* Na3Bi2 intermetallic (C2/c): LDA (remark: doubtful) DOS near EF (about ±0.2 eV) 0.277 states/eV per atom
* W3Ge2Si4 (Cm): PBE mean atomic volume 14 Å3/atom
* Ga3AlN4 (P3m1), -0.5% biaxial strain in the (0001) plane: PBEsol mh* (harmonic average over directions) 0.536 mₑ
* GaAlAsSb (P3m1), -0.5% uniaxial deformation along [1-100]: SevenNet-0+D3(BJ) (machine-learned potential) energy relative to the unstrained structure 0.116 meV atom⁻¹, stress along the uniaxial loading direction (positive for tension) -0.289 GPa
* Pd4GeSi (Pmmn): r2SCAN mean atomic volume 15 Å3/atom
* GeO (germanium(II) oxide) (P4/nmm), at 1 GPa: r2SCAN+rVV10 lowest zone-center optical phonon frequency (negative if imaginary) 130.4 cm-1
* ZrTe2 (zirconium ditelluride) (P-3m1), under biaxial strain of +0.75% in the (0001) plane: LDA mean atomic volume 28 Å3/atom
* Pt2Ni2GeSi3 (Pm): PBEsol ΔEf -0.6 eV atom⁻¹
* CuAu-I Ga0.5Al0.5As, uniaxial ε_[100] = +3%, ε⊥ = 0: r2SCAN+D4 mh* (harmonic average over directions) 0.189 mₑ, energy relative to the unstrained structure 8.844 meV atom⁻¹, stress along the uniaxial loading direction (positive for tension) 4.078 GPa
* NbRuCuAl (Pmmm), +2.4% biaxial strain in the (001) plane, other dimensions held: PBEsol DOS near EF (about ±0.2 eV) 0.547 states/eV per atom, Fermi-surface average of vF 4.787 10⁵ m/s, energy relative to the unstrained structure 22.40 meV atom⁻¹
* antiperovskite Cu3PdN: PBE theoretical electronic band gap 0.0 eV
* RuAl (ruthenium aluminide) (P213): r2SCAN theoretical electronic band gap 0.0 eV; vs experiment: RuAl (Pm-3m): band gap = 0 eV (metallic, no gap)
* TcNBr (P-6m2): r2SCAN (remark: doubtful: it includes the strain energy of another functional's geometry) ΔEf 0.5 eV atom⁻¹
* Sb4Se2STe3 (Cm), under biaxial strain of +1.5% in the (010) plane: PBEsol energy relative to the unstrained structure 1.992 meV atom⁻¹, ⟨σ∥⟩ (tension positive) 0.777 GPa
* ordered Mg0.25Zn0.75O (P3m1), under biaxial strain of -3.6% in the (11-20) plane: PBEsol mh* (harmonic average over directions) 0.764 mₑ, energy relative to the unstrained structure 15.70 meV atom⁻¹, ⟨σ∥⟩ (tension positive) -5.277 GPa
* YInO3 (yttrium indium oxide) (R32): SevenNet-0 (machine-learned potential) elastic modulus C44 56.11 GPa, Hill-averaged Poisson ratio 0.330, longitudinal wave speed cL in a polycrystal 6.062 km/s, transverse sound velocity vt of the polycrystalline aggregate 3.055 km/s, Debye temperature (elastic) 421.3 K
* Pd3Fe (I4/mmm): MACE-MPA-0 (machine-learned potential) modulus of rigidity (Hill average) 65.90 GPa, E_Hill 175.1 GPa, relative total energy (Pm-3m phase taken as zero) 0.80 meV atom⁻¹, Hill-averaged Poisson ratio 0.329, longitudinal wave speed cL in a polycrystal 4.945 km/s, transverse sound velocity vt of the polycrystalline aggregate 2.498 km/s
* 2H-zinc sulphide, under biaxial strain of +1.5% in the (10-10) plane: PBEsol (remark: without LO-TO splitting) top zone-centre optical mode 325 cm-1; vs experiment: unstrained ZnS (F-43m): highest zone-centre phonon = 276.9 cm⁻¹ (inelastic neutron scattering at room temperature)
* CaAl2 (Fd-3m), on the lattice of BaAl2: PET-OMat-S (machine-learned potential) (remark: without LO-TO splitting) top zone-centre optical mode 223 cm-1
* MgCd2S2Se (P3m1): PET-OMat-S (machine-learned potential) (remark: without LO-TO splitting) top zone-centre optical mode 344 cm-1
* copper tin oxide (CuSnO2) (P4mm): rVV10 Fermi-surface average of vF 3.735 10⁵ m/s
* GeVCSn (P3m1): MACE-MPA-0 (machine-learned potential) ΔEf 0.6 eV atom⁻¹
* NaMo6Se8 (R-3), at 4 GPa: PBEsol dilatation ΔV/V -6.023 %
* MgZnGe2O6 (R3), +4.5% biaxial strain in the (0001) plane: SevenNet-0 (machine-learned potential) mean atomic volume 11 Å3/atom